Calculated properties

| Crystal | Symmetry | Case | Functional | Result | experiment |
|---|---|---|---|---|---|
| Fe₅Ga₂Si | I4/mmm, no. 139 | antimony replacing silicon (Sb(Si)), 1 in 4 | GGA-PBEsol | unit cell dimension a 3.973 Å; c-axis length 11.35 Å; average of the 8 shortest interatomic distances from the doping site 2.492 Å; change in average atomic volume 2.559 % | - |
| Ti₂Bi | I4/mmm, no. 139 | - | r²SCAN | unit cell dimension a 4.150 Å; c-axis length 14.26 Å | - |
| Cu3Au-type TiIr₃ | - | tungsten replacing iridium (W(Ir)), 16.7% W | GGA-PBEsol | unit cell dimension a 3.859 Å; average of the 12 shortest interatomic distances from the doping site 2.729 Å; change in average atomic volume 2.009 % | - |
| ordered chalcopyrite ZnSnP₂ | - | - | HSE06 | unit cell dimension a 5.669 Å; c-axis length 11.35 Å | a = 5.65, c = 11.3 Å |
| Sc₄As₃Se | Cmmm, no. 65 | - | r²SCAN | unit cell dimension a 7.740 Å; lattice constant b 10.94 Å; c-axis length 3.867 Å | - |
| CsTlBr2 | R-3m | - | r²SCAN | unit cell dimension a 4.945 Å; c-axis length 24.19 Å | - |
| CrOCl | Pmmn | - | r2SCAN+rVV10 | unit cell dimension a 3.184 Å; lattice constant b 3.859 Å; c-axis length 7.672 Å; density 3.645 g/cm^3; nearest-neighbor distance averaged over all atoms 2.091 Å; average spacing between neighboring layers 7.673 Å | a = 3.179 Å (on the paper's own axes), density = 3.5 g/cm³ |
| Ti₂V₃Mo₂ | C2/m, no. 12 | - | r²SCAN | unit cell dimension a 7.543 Å; lattice constant b 4.364 Å; c-axis length 6.768 Å; density 7.070 g/cm^3; nearest-neighbor distance averaged over all atoms 2.575 Å; average nearest-neighbor distance around Ti (CN = 14) 2.861 Å | - |